- Ru3CN2 in Amm2, lattice fixed to that of Ta3CN2: HSE06 calculated bandgap 0.00 eV
- CdGa4Sb4Se in R3m: HSE06 me* 0.04 m_0
- Sn3S5Te in P3m1: vdW-DF3-opt1 electronic density of states near the Fermi level (within about 0.2 eV) 0.230 states/eV per atom
- ordered Mg0.2Hg0.8O in I4/m: SevenNet-l3i5 (machine-learned potential) cell volume per atom 14.5 A^3/atom
- CaBiAsO6 in P312, -0.5% biaxial strain in the (11-20) plane: MACE-MPA-0+D3(BJ) (machine-learned potential) cell volume per atom 13.2 A^3/atom
- Mg2SnGeAs3P in P1: mBJ me* 0.16 m_0
- ordered Cd0.25Zn0.75S in P3m1: optB88-vdW calculated minimum direct band gap 1.476 eV; vs measured: Cd0.25Zn0.75S (alloy, P63mc): band gap 3.2 eV (film, optical absorption)
- BaMgGa3 in I-4m2: PET-OMAD-S (machine-learned potential) (remark: without LO-TO splitting) highest phonon wavenumber at q = 0 (without LO–TO splitting) 221 cm^-1
- HfNi5Al4 in P4/mmm: MACE-MPA-0 (machine-learned potential) E_f -0.60 eV per atom
- ScZn3GaSe6 in R3m: r2SCAN+D3(BJ) lattice parameter a 3.942 Å, unit-cell edge length c 56.91 Å, D_calc 5.104 g/cm3, ⟨dNN⟩ 2.446 Å
- CsNaMg2As2 in P4mm: PET-OMat-S (machine-learned potential) elastic constant C44 4.98 GPa, Poisson's ratio (Hill) 0.268, aggregate compressional wave velocity VP 3.222 km/s, polycrystalline transverse sound velocity 1.814 km/s, Debye temperature (elastic) 193.8 K
- Li2SiF6 (lithium fluorosilicate) in P-31m: r2SCAN+D3(BJ) calculated minimum direct band gap 9.826 eV
- InGaB2N4 in I-42m: r2SCAN frequency of the lowest Γ-point optical mode (negative values denote imaginary frequencies) 209.9 cm^-1, isotropic average of the lattice thermal conductivity tensor at 300 K 28.57 W/m-K, κph(300 K) perpendicular to the c axis 28.41 W/m-K, lattice thermal conductivity in the c direction at 300 K 28.87 W/m-K, κl,avg (300 K, no isotope scattering) 28.91 W/m-K
- SrCaMgPSb in Cmc21: LDA harmonic mean of the directional hole effective masses 0.448 m_0
- BaCaOS in P63mc: r2SCAN me* 0.38 m_0
- Ag2CuAsSe4 in I-4: HSE06 cell volume per atom 24.6 A^3/atom
- InGaPSb in Pmm2: SG4 cell volume per atom 26.6 A^3/atom
- Ti2Sn3C5 in P3m1: r2SCAN E_f 0.26 eV per atom
- CoNbO3 in R-3: r2SCAN (remark: not the ground state; doubtful) harmonic mean of the directional hole effective masses 2.874 m_0
- Ti2SiN in R-3m: PBEsol electronic density of states near the Fermi level (within about 0.2 eV) 0.647 states/eV per atom, average band velocity magnitude at EF 4.146 10⁵ m/s, Hill-averaged shear modulus GH 52.57 GPa, Hill-averaged Young's modulus 144.0 GPa, elastic constant C11 268.7 GPa, elastic constant C12 138.9 GPa
- Hg3Mg2Zn2Se7 in P1: PBEsol cell volume per atom 26.0 A^3/atom
- AlB2As3 in P3m1: DD-RSH-CAM calculated minimum direct band gap 1.601 eV
- Ag2ZnSnS4 in I-4, at 2 GPa: LC-ωPBE frequency of the lowest Γ-point optical mode (negative values denote imaginary frequencies) 35.19 cm^-1
- LuCu4In in F-43m: r2SCAN+SOC cell volume per atom 14.9 A^3/atom
- TlGa3Al2P6 in P3m1: PBEsol calculated bandgap 0.53 eV
- K3WO3F3 in R3: CHGNet 0.3.0 (machine-learned potential) frequency of the lowest Γ-point optical mode (negative values denote imaginary frequencies) 63.72 cm^-1
- In4PAsSb2 in P3m1: r2SCAN frequency of the lowest Γ-point optical mode (negative values denote imaginary frequencies) 29.15 cm^-1, isotropic average of the lattice thermal conductivity tensor at 300 K 9.743 W/m-K, κph(300 K) perpendicular to the c axis 10.23 W/m-K, lattice thermal conductivity in the c direction at 300 K 8.762 W/m-K, κl,avg (300 K, no isotope scattering) 9.782 W/m-K
- Ta3In in P63/mmc: mBEEF cell volume per atom 18.3 A^3/atom
- Mg6PtAg in I4/mmm: WC electronic density of states near the Fermi level (within about 0.2 eV) 0.287 states/eV per atom
- Cr3N in P6322, (0001) in-plane biaxial strain of -4.5%: r2SCAN electronic density of states near the Fermi level (within about 0.2 eV) 0.844 states/eV per atom, E(ε) − E(0) 68.38 meV atom⁻¹, mean biaxial stress (tension positive) -25.82 GPa
- NaAgPtF6 in P312: r2SCAN+D3(BJ)-ATM (remark: doubtful) me* 3.71 m_0
- HfZrTi2S8 in P3m1: HSE06 calculated minimum direct band gap 1.252 eV